Computed values

According to DFT-PBE, CuPt-ordered InGaSb2 (R3m) has an atomic volume of 33 Å³/atom.
According to PBE0@PBE, Al1 Ga1 In2 O6 (Cm) has a calculated energy gap of 3.7 eV.
According to DFT-PBE, Cs1 F4 Sc1(1 0 0) surface (I$\bar{4}$m2) (16.2 Å thick) (remark: doubtful: it includes the strain energy of another functional's geometry) has a γ$_{surf}$ of -0.1 J/m^2.
At the PBE+D3(BJ) level, Hf2 Se3 Te1 (P2$_{1}$/m) shows an a of 6.487 angstrom, a length of lattice vector b of 3.758 angstrom and a cell parameter along the c axis of 12.55 angstrom.
According to DFT-PBEsol, beta-Ga$_{2}$O$_{3}$ has an a of 12.26 angstrom, a length of lattice vector b of 3.046 angstrom, a cell parameter along the c axis of 5.808 angstrom, a density of 5.907 g/cm3, an average distance from each atom to its closest neighbor of 1.866 angstrom and a conventional unit cell angle β of 103.7 degrees. As measured, Ga2O3 (C2/m) has a = 12.226, b = 3.039, c = 5.808 Å (295 K, powder X-ray diffraction, on the paper's own axes) and a density of 5.88 g/cm³ (β, X-ray density).
At the DFT-PBE level, Pt(0 0 1) surface (Fm$\bar{3}$m) (6.0 Å thick) shows a density of electronic states g(E) within roughly 0.2 eV on either side of the Fermi level of 1.931 states/eV per atom.
According to DFT-PBEsol, Al2 C3 Ti5 (R$\bar{3}$m) has a density of electronic states g(E) within roughly 0.4 eV on either side of the Fermi level of 0.353 states/eV per atom.
According to DFT-PBEsol, Sn2Pb3Ge5 (C2) has an E$_{f}$ of 0.2 eV per atom.
At the DFT-PBEsol level, Ge1 Sn1(11$\bar{2}$0) surface (P3m1) (4.3-Å-thick slab passivated with hydrogen) shows an electron affinity (EA) of 3.5 eV.
At the MS2 level, a neutral $\mathrm{Al_{Ca}}$ center in Al2 Ca1 Si2 (P$\bar{3}$m1) (+1% biaxial (0001) strain, 30-atom supercell, elemental reference states) (remark: doubtful: it includes the strain energy of another functional's geometry) shows a formation energy E$_{f}$ of 3.2 eV.
At the r²SCAN+rVV10 level, Ru1 Y3(1 0 0) surface (Pnma) (7.2 Å thick) shows a work function φ of 2.7 eV.
According to PET-OMat-S (machine-learned potential), Co1 Ni4 (C2/m) has an atomic volume of 11 Å³/atom.
At the PBE+D3(BJ) level, a 2D sheet of Bi1 S1 Sb1 Te2 (R3m) (2-layer stack) (remark: doubtful) shows an ionization energy of 5.1 eV.
According to PET-OMat-S (machine-learned potential), a neutral $\mathrm{V_{I}}$ center in Br1 I1 La1 (P$\bar{6}$m2) (supercell size: 24 atoms, reference: pure elements) (remark: doubtful: it includes the strain energy of another functional's geometry) has a formation energy E$_{f}$ of 3.0 eV.
According to DFT-PBE, MnP-type NiGe(0 0 1) surface (8.8 Å thick) has an average distance from each atom to its closest neighbor of 2.364 angstrom, a film thickness measured between the outermost atomic centers of 7.661 angstrom and a minimum distance between any two atoms of 2.351 angstrom.
According to RPBE+D3+U, a 2D sheet of Cl2 Zn1 (R$\bar{3}$m) (1 layer thick) has an electron affinity (EA) of 2.8 eV.
At the DFT (LDA) level, Mn substituting for Fe in Zr2Fe (I4/mcm) (1 in 8) shows a density of electronic states g(E) within roughly 0.4 eV on either side of the Fermi level of 1.125 states/eV per atom.
According to DFT-PBEsol, rock-salt ZrN(1 1 0) surface (6.4 Å thick) has a density of electronic states g(E) within roughly 0.2 eV on either side of the Fermi level of 0.461 states/eV per atom.
According to revPBE, MnP-type IrSi(0 0 1) surface (12.6 Å thick) has a density of electronic states g(E) within roughly 0.2 eV on either side of the Fermi level of 0.468 states/eV per atom.
At the DFT-PBEsol level, C1 Ge1 Si1 (C2/m) shows a density of electronic states g(E) within roughly 0.2 eV on either side of the Fermi level of 0.074 states/eV per atom.
At the HSE06@PBE level, a 2D sheet of Mo1 Se4 W1 (C2/m) (1 layer thick) shows an electron affinity (EA) of 3.3 eV.
According to mBJ, B2 K2 O12 Rb1 Ta3 (Amm2) has an average electron effective mass of 0.73 mₑ.
At the DFT-PBE level, CoGe2 (P-3m1) shows a density of electronic states g(E) within roughly 0.2 eV on either side of the Fermi level of 0.701 states/eV per atom, a spin polarization ratio near the Fermi energy of -15.40 % and a maximum atom-resolved spin moment of 0.319 Bohr magnetons.
At the r²SCAN+rVV10 level, a 2D sheet of Ge1 Sb2 Se4 (remark: doubtful) shows an ionization energy of 4.9 eV.